Simulation summary

* tetragonal Be2AgGaSe4 in I-42m: v2-sregTM average electron effective mass 0.20 m_0
* monoclinic La4SeS3At4 in Cm: HSE06+D3(BJ) formation energy per atom -2.22 eV per atom
* tetragonal Ta2WB2 in P4/mbm: PBEsol formation energy per atom -0.72 eV per atom
* tetragonal ZrRuNiSi2 in I-4m2: r2SCAN-L computed electronic band gap 0.00 eV
* rhombohedral Al4PAs3 in R3m, at 2 GPa: r2SCAN volumetric strain -2.351 %
* cubic Au4Ca4BiSb3 in P-43m: vdW-DF-cx N(E) within ~0.4 eV of E_F 0.090 states/eV per atom, excess enthalpy over a mechanical mixture of F-43m AuCaBi and F-43m AuCaSb 1.635 meV per atom
* GaAl3B2Sb6 in P3m1: r2SCAN+D3(BJ) volume per atom 25.1 A^3/atom
* monoclinic Ga2Al2As3Sb in C2, -1% equibiaxial strain in (001): PET-OMAD-S+D3(BJ) (machine-learned potential) volume per atom 23.2 A^3/atom
* trigonal Cd2Mg2SSe3 in P3m1: PBEsol formation energy per atom -0.91 eV per atom
* tetragonal CuPt in P4/mmm: r2SCAN-L volume per atom 13.8 A^3/atom
* trigonal Al4SeS3Cl4 in P3m1: LDA harmonic mean of the directional hole effective masses 1.168 m_0, highest zone-center phonon frequency of the computed cell 579.7 1/cm, excess enthalpy over a mechanical mixture of P3m1 AlSCl and P3m1 AlSeCl 2.123 meV per atom
* trigonal HfSn2S6 in P-3m1: r2SCAN+D3(BJ) (remark: without LO-TO splitting) highest optical phonon frequency at Γ 365 1/cm
* TaNO in I41md, +1.5% biaxial strain in the (001) plane, other dimensions held: PBEsol (remark: without LO-TO splitting) highest optical phonon frequency at Γ 770 1/cm; vs measured: unstrained TaNO (P21/c): highest zone-centre phonon = 835 cm⁻¹ (powder, Raman at ambient conditions)
* GaNbO4 in Pnc2: PBEsol longitudinal acoustic velocity (polycrystalline average) 6.897 km s⁻¹, v_t (polycrystal) 3.416 km s⁻¹, Debye temperature from elastic constants 519.3 K
* rhombohedral MgBiO3 in R-3, +2% equibiaxial strain in (10-10): HSE06 cell length c 15.26 Å, ρ 6.832 g cm⁻³, ⟨d_NN⟩ 2.086 Å, shortest Bi–X distance (X in the first shell) 2.118 Å, maximum first-shell Bi–neighbour separation r_max 2.375 Å, ε_zz (z normal to the (10-10) plane) -1.330 %
* tetragonal LiCu2PSe4 in I-42m: WC volume per atom 21.0 A^3/atom